According to r2SCAN+SOC, Ge-site Ga (GaGe) (next to 6 Co and 3 Ti) in Co3Ti3Ge2Si (space group No. 143) (1/6 substitution) has an electronic DOS in a window of about ±0.4 eV centered on the Fermi energy of 0.646 states/eV per atom.

At the LAK level, the rock-salt LiI(110) surface (6.3 Å thick) shows an ionization potential (IP) of 5.7 eV. Experimentally, LiI (Fm-3m) has an ionisation energy of 7.3 eV (photoemission threshold).

At the DFT (PBEsol) level, the (010) surface of CsHClF (space group Ima2) (10.3 Å film) shows a geometric slab thickness excluding atomic radii of 8.651 Å and a minimum distance between any two atoms of 1.011 Å.

At the DFT (PBEsol) level, Ga-site Zn (ZnGa) (site 3 of 3) in AlGa3N3P (space group No. 8) (5.56% Zn-doped) (remark: doubtful) shows a total magnetization of the cell of 0.333 μB and a largest local magnetic moment (spin contribution) of 0.050 μB.

At the PET-OMAD-S (machine-learned potential) level, the hcp Zr(10-10) surface (8.3 Å thick) shows a γ_surf of 1.7 J/m^2. As measured, Zr (α (hcp), P63/mmc) has a mean surface energy of 1.9 J/m².

According to SCAN, the layered hexagonal AlN(0001) surface (18.8 Å thick) has a computed smallest direct gap of 3.632 eV. Experiment gives AlN (F-43m) a smallest direct gap of 5.93 eV (film, spectroscopic ellipsometry).

At the hybrid DFT (HSE06) level, the alpha-cristobalite SiO2(100) surface (space group No. 92) (5.0 Å thick) shows a computed E_gap of 7.5 eV. In experiments on bulk SiO2 (quartz, P3121), the band gap is 9.0 eV (approximate).

At the HSE06@PBE level, an atomically thin sheet of ordered GeS0.5Se0.5 (space group No. 11) (thickness of 4 layers) shows an ionization potential (IP) of 5.1 eV. As measured, GeS0.5Se0.5 (alloy, Pnma) has an ionisation energy of 5.6 eV (XPS).

At the DFT (PBE) level, the SnSe2(001) surface (space group No. 227) (8.3 Å thick) shows an ionization potential (IP) of 5.6 eV.

According to PET-MAD-S 1.6 (machine-learned potential), the D022 Pd3Nb(100) surface (space group No. 139) (5.8 Å thick) has a γ_surf of 2.2 J/m^2.

According to DFT (PBE), the (100) surface of CuBiSCl2 (space group Cmcm) (6.0 Å film) has a γ_surf of 0.2 J/m^2.

At the PET-OMAD-S (machine-learned potential) level, GaMoSi (space group No. 153) (remark: without LO-TO splitting) shows a highest optical phonon frequency at Γ of 348 cm⁻¹.